LAK run on Hf2Zr3Al [R32, No. 155], tantalum atom occupying a hafnium lattice site (Ta_Hf), 1 in every 8 substituted finished: density of states within about 0.4 eV of the Fermi level = 0.710 states/eV per atom
LDA run on monoclinic Ga2S3, (010) facet, t_film = 6.3 Å finished: calculated smallest direct gap = 1.900 eV [experimental value: bulk Ga2S3 (Cc): band gap = 2.8 eV]
r2SCAN run on MgCd2Zn2Te5 [R3m, No. 160], (11-20) facet, t_film = 4.5 Å finished: electron affinity = 3.03 eV
PBEsol run on In2Al3P4As [R3m, No. 160], (11-20) facet, t_film = 4.0 Å finished: ionization potential = 5.72 eV
PBE run on MgTiAgTl, (110) slab, about 10 Å thick, with lead in place of the outermost thallium finished: mean distance to the nearest neighbour = 2.863 Å, height between the outermost atoms = 8.309 Å, distance from a replaced site to the nearest atom of the rest of the film = 2.900 Å
PBE run on ordered Na0.25Li0.75H [Pm-3m, No. 221], mercury atom occupying a sodium lattice site (Hg_Na), 1 in every 8 substituted finished: net spin moment of the cell = 1 μB, largest spin moment on one atom = 0.262 μB
r2SCAN run on B19 TiPd [Pmma, No. 51], (100) facet, t_film = 11.5 Å (remark: doubtful: it includes the strain energy of another functional's geometry) finished: surface energy = 1.89 J/m2
HSE06@PBE run on rutile GeO2, (100) facet, t_film = 11.1 Å finished: calculated band gap = 3.82 eV [experimental value: bulk GeO2 (rutile, P42/mnm): band gap = 4.68 eV (10 K, optical absorption)]
HSE06 run on bct C [I4/mmm, No. 139], (101) facet, H-terminated 8.6 Å slab finished: electron affinity = 0.89 eV
PBEsol run on ordered Ge0.5Si0.5O2 [P21, No. 4], (001) facet, t_film = 14.1 Å finished: surface energy = 1.63 J/m2
PBEsol run on Ti4AlC2As [P-6m2, No. 187], gallium atom occupying an aluminum lattice site (Ga_Al), 1 in every 4 substituted finished: density of states within about 0.4 eV of the Fermi level = 0.483 states/eV per atom
r²SCAN+D3(BJ) run on wurtzite MgTe [P63mc, No. 186], (10-10) facet, t_film = 4.0 Å finished: electron affinity = 2.64 eV
PET-OMAD-S (machine-learned potential) run on ordered Sn0.25Si0.75 [P-6m2, No. 187], antimony atom occupying a silicon lattice site (Sb_Si) (next to 4 Si), 1 in every 24 substituted finished: substitution energy = 0.56 eV
r²SCAN+D3(BJ)-ATM run on ZrAl3-type Pd3Tl, neutral palladium monovacancy (V_Pd) (site 1 of 3), in the palladium-rich limit, using a cell of 32 atoms (remark: doubtful: it includes the strain energy of another functional's geometry) finished: formation energy = 1.12 eV
PBE run on AlN, silicon atom occupying a nitrogen lattice site (Si_N), 1 in every 18 substituted finished: substitution energy = 8.15 eV
PET-OMat-S+D3(BJ) (machine-learned potential) run on ordered Ge1.5Si1.5N4 [Pm, No. 6], neutral silicon monovacancy (V_Si) (site 2 of 3), 42-atom cell, μi = μi(pure element) finished: formation energy = 11.48 eV